Sb4Te3Se3 (R3m)
functional: HSE06
theoretical smallest direct band-gap energy E_g,dir: 0.21 eV
theoretical E_g (with SOC): 0.11 eV
observed: Sb2Se1.5Te1.5 (alloy): optical gap 0.09 eV (optical properties)

gamma-stannous fluoride
functional: HSE06+D3
theoretical smallest direct band-gap energy E_g,dir: 4.91 eV
theoretical E_g (with SOC): 4.13 eV
mass density: 4.83 g/cm³
energy above the lowest-energy combination of other phases: -13 meV atom⁻¹
observed: SnF2 (monoclinic, C2/c): density 4.87 g/cm³ (293 K)

AgF2 (Pbcn)
functional: HSE06
theoretical smallest direct band-gap energy E_g,dir: 2.61 eV
theoretical E_g (with SOC): 2.54 eV
observed: AgF2 (alpha-AgF2, Pbca): band gap 2.2 eV (ceramic, spectroscopic ellipsometry)

MgAlCrO4 (Imma, #74)
functional: HSE06
theoretical smallest direct band-gap energy E_g,dir: 5.26 eV

Cd2Sn2AsP3 (C2, #5)
functional: HSE06
theoretical smallest direct band-gap energy E_g,dir: 0.97 eV
theoretical E_g (with SOC): 0.94 eV

cadmium metastannate (Pnma, #62)
functional: HSEsol
theoretical smallest direct band-gap energy E_g,dir: 2.72 eV
theoretical E_g (with SOC): 2.72 eV
mass density: 7.88 g/cm³
energy above the lowest-energy combination of other phases: 12 meV atom⁻¹
observed: band gap 3.0 eV (powder), optical gap 3.0 eV (at an unstated temperature), density 7.615 g/cm³ (perovskite type, X-ray cell volume)

RbAgBi2O4 (C2/m, #12)
functional: HSE06
theoretical smallest direct band-gap energy E_g,dir: 3.11 eV
theoretical E_g (with SOC): 2.89 eV

Bi3GeS6 (R-3, #148)
functional: HSEsol
theoretical smallest direct band-gap energy E_g,dir: 0.83 eV
mass density: 5.88 g/cm³

Ba2InSbTe5 (Pnma, #62)
functional: r2SCANh
theoretical smallest direct band-gap energy E_g,dir: 1.53 eV
theoretical E_g (with SOC): 1.31 eV
mass density: 5.74 g/cm³
energy above the lowest-energy combination of other phases: -4 meV atom⁻¹
observed: Ba2InSbTe5 (orthorhombic): density 6 g/cm³ (153 K, calculated from X-ray cell)

Al2SnI8 (C2/m)
functional: HSE06
theoretical smallest direct band-gap energy E_g,dir: 3.45 eV

Sr2CoTeO6 (P2_1/c, #14)
functional: HSE06
theoretical smallest direct band-gap energy E_g,dir: 3.14 eV

Sr3Sc4O9 (R3)
functional: HSE06
theoretical smallest direct band-gap energy E_g,dir: 5.17 eV
mass density: 4.46 g/cm³
energy above the lowest-energy combination of other phases: 37 meV atom⁻¹

Sr2Mn2O5 (Pbam)
functional: HSE06
theoretical smallest direct band-gap energy E_g,dir: 3.16 eV

Lu2ZrO5 (C2/c)
functional: HSE06
theoretical smallest direct band-gap energy E_g,dir: 5.96 eV

Zn2SeS (P-4m2, #115)
functional: HSE06+D3
theoretical smallest direct band-gap energy E_g,dir: 2.85 eV
theoretical E_g (with SOC): 2.75 eV
mass density: 4.86 g/cm³
energy above the lowest-energy combination of other phases: 10 meV atom⁻¹

orthorhombic distrontium silicide
functional: r2SCAN
theoretical smallest direct band-gap energy E_g,dir: 0.63 eV

Mg3NF3 (Pm-3m, #221)
functional: HSE06
theoretical smallest direct band-gap energy E_g,dir: 5.33 eV
mass density: 3.20 g/cm³
energy above the lowest-energy combination of other phases: -11 meV atom⁻¹
observed: density 3.18 g/cm³ (cubic, X-ray density, powder X-ray diffraction)

CsYZnTe3 (Cmcm, #63)
functional: HSE06
theoretical smallest direct band-gap energy E_g,dir: 2.14 eV
theoretical E_g (with SOC): 1.87 eV

BaZn2O3 (Cmc2_1, #36)
functional: HSE06
theoretical smallest direct band-gap energy E_g,dir: 3.54 eV
theoretical E_g (with SOC): 3.53 eV

Ca4N2S (Cmcm, #63)
functional: HSE06
theoretical smallest direct band-gap energy E_g,dir: 2.07 eV

BaSm2O4 (Pnma, #62)
functional: HSE06
remark: 4f levels left out
theoretical smallest direct band-gap energy E_g,dir: 4.62 eV
theoretical E_g (with SOC): 4.61 eV

mercurous azide (P2_1/c, #14)
functional: HSE06
theoretical smallest direct band-gap energy E_g,dir: 3.14 eV
theoretical E_g (with SOC): 3.02 eV

double perovskite strontium nickel molybdate (I4/m, #87)
functional: PBE0
theoretical smallest direct band-gap energy E_g,dir: 4.33 eV
theoretical E_g (with SOC): 4.32 eV
mass density: 5.84 g/cm³
energy above the lowest-energy combination of other phases: -6 meV atom⁻¹
observed: Sr2NiMoO6 (I4/m): band gap 2.1 eV (nanostructure, optical absorption)

K3Si(NO3)F6 (P63/mmc)
functional: HSE06
theoretical smallest direct band-gap energy E_g,dir: 5.60 eV